## Na4Mn2O5 (Fddd)
PBE+U results
net spin moment: 0.0 Bohr magnetons per atom

## rock-salt CaTe (Fm-3m)
PBE0 results
theoretical minimum vertical band gap: 4.506 eV

## melilite-type Ba₂CoO₇Si₂, +1.5% shear deformation between [110] and [001]
GGA-PBEsol results
largest local magnetic moment (spin contribution): 2.542 μB
strain-induced change in total energy: 0.448 meV atom⁻¹
shear stress τ: 0.628 GPa

## BaO₆PbRu₂ (P4₂/mcm)
GGA-PBEsol results
cell volume per atom: 12 Å³/atom

## Au₂Pb (Fd-3m), ε_biax = -0.8% in the (001) plane
PET-OMAD-S (machine-learned potential) results
cell volume per atom: 21 Å³/atom
measured: unstrained Au2Pb (Fd-3m): volume = 20.75 Å³/atom (diffraction)

## C (Fd-3m), at 8 GPa
GGA-PBEsol results
bulk modulus B: 481 GPa
measured: C (diamond, Fd-3m) at ambient pressure: bulk modulus = 443 GPa

## As₂S₂Se, 2D sheet
HSE results
theoretical bandgap energy: 2.9 eV

## HfS₄Ti (P-3m1)
PBE+D3(BJ) results
mass per unit volume: 4.944 g cm⁻³
nearest-neighbor distance averaged over all atoms: 2.477 Å
cell length a: 3.491 Å
c lattice constant: 11.28 Å
mean distance between the hafnium site and the 6 closest atoms: 2.514 Å

## Sb₂SeTe₂, 2D sheet, isotropic in-plane strain of +3%
r²SCAN results
remark: doubtful
conduction band minimum below the vacuum level: 5.0 eV

## TaNbN2 (Pmma), +1% uniaxial strain along [010]
RPBE results
cell volume per atom: 11 Å³/atom

## CaCuO₁₂V₄ (P-1)
PET-OMat-S (machine-learned potential) results
bulk modulus B: 35 GPa

## PdPtSi₂ (Pmn2₁), +2% [010] uniaxial strain
GGA-PBE results
cell volume per atom: 15 Å³/atom